DFT results

When Ba₂TiTaO₆ (Fm3̄m) is calculated with PBEsol, the density of states N(E) averaged over approximately EF ± 0.2 eV is 0.215 states/eV per atom, the Hill-averaged shear modulus GH is 106.8 GPa, the Young's modulus E in the Hill approximation is 267.9 GPa, the elastic stiffness coefficient c11 is 333.2 GPa, the elastic stiffness coefficient c12 is 105.3 GPa and the elastic stiffness coefficient c44 is 102.3 GPa.

When Ca₂Au₂PSb (P3m1) is calculated with LDA, the density of states N(E) averaged over approximately EF ± 0.2 eV is 0.219 states/eV per atom.

We ran rMS-RPBEl on Mg2LiNi (P4/mmm) (on the lattice of Mg2PdNi) and found that its density of states N(E) averaged over approximately EF ± 0.2 eV is 0.467 states/eV per atom and its maximum site-projected spin moment is 0.000 μ_B.

When NiPt (R-3m) (+2.25% biaxial strain in the (10-10) plane, other dimensions held) is calculated with LDA, the density of states N(E) averaged over approximately EF ± 0.2 eV is 1.694 states/eV per atom, the mean Fermi speed is 3.009 10⁵ m/s, the spin polarization near the Fermi level is -69.01 % and the maximum site-projected spin moment is 0.774 μ_B. When unstrained Ni0.5Pt0.5 (alloy, Fm-3m) is measured, the ordered moment is 0.28 μB (for Ni, magnetic diffuse neutron scattering).

When Ta₂Ti₅ (I4/mmm) is calculated with PBEsol, the density of states N(E) averaged over approximately EF ± 0.2 eV is 1.922 states/eV per atom.

When ZrNi₂P₂ (I4/mmm) (+1% equibiaxial strain in (100)) is calculated with MS-B86bl, the density of states N(E) averaged over approximately EF ± 0.2 eV is 0.362 states/eV per atom, the strain energy per atom is 2.801 meV atom⁻¹ and the avg. in-plane stress (+ = tension) is 3.371 GPa.

We ran vdW-DF3-opt1 on Al4PN2Sb (Pm) and found that its density of states N(E) averaged over approximately EF ± 0.2 eV is 0.141 states/eV per atom.

When Ag₄Pd₄Ge (I4/mmm) is calculated with PBEsol, the density of states N(E) averaged over approximately EF ± 0.2 eV is 0.394 states/eV per atom.